Simulation summary

When ScAu2Al (Fm-3m) is calculated with r²SCAN, the 3d orbital population per Sc atom (occupied states) is 2.0, the occupied Sc 3d band center relative to the Fermi level is -2.72 eV, the 5d orbital population per Au atom (occupied states) is 9.6, the occupied Au 5d band center relative to the Fermi level is -5.29 eV, the 3p orbital population per Al atom (occupied states) is 2.7 and the occupied Al 3p band center relative to the Fermi level is -3.61 eV.

When rhombohedral silver bismuth selenide (R-3m) is calculated with HSE, the calculated E_gap is 0.72 eV. As measured, AgBiSe2 (P-3m1) has a band gap of 0.6 eV (at an unstated temperature).

When ScZr2 (Cmcm) is calculated with r²SCAN, the ΔEf is -0.01 eV/atom.

We ran r²SCAN+rVV10 on C15H15F3O (P21) and found that its energy above the convex hull is 232 meV/atom, its cohesive energy is 4.86 eV/atom and its mass density is 1.43 g/cm3.